First-principles data

Q: What does LDA give for ZnSnP2 (zinc tin phosphide) [P-4m2, no. 115]?
A: The calculated smallest direct gap is 0.484 eV.
Experimentally, ZnSnP2 (I-42d) has a band gap of 1.45 eV (298 K).

Q: What does GGA-PBEsol give for MgSO4 (magnesium sulfate) [I-4, no. 82]?
A: The volume is 17.3 Å³/atom.
Measurements on MgSO4 (Pnma) find a volume of 11.30 Å³/atom (4 K, diffraction).

Task: estimate the HSE06 result for hexagonal zirconium monoxide (remark: without LO-TO splitting).
Answer: highest zone-center phonon 536 cm-1

Q: What does LDA give for HfVO4 [I4_1md, no. 109] (remark: doubtful: it includes the strain energy of another functional's geometry)?
A: The formation energy is -3.33 eV/atom.

Task: estimate the SCAN result for Ba3As2P4N8O6 [P-1].
Answer: calculated band gap 4.26 eV

Task: estimate the HSE12s result for HfNiAs [P6_3/mmc, no. 194].
Answer: calculated band gap 0.00 eV

Task: estimate the TM result for ordered K2Se0.5S2.5 [Cm, no. 8].
Answer: electron effective mass 0.58 m_e

Task: estimate the r²SCAN+D3(BJ) result for NaH2I [P2_1/m, no. 11].
Answer: volume 23.4 Å³/atom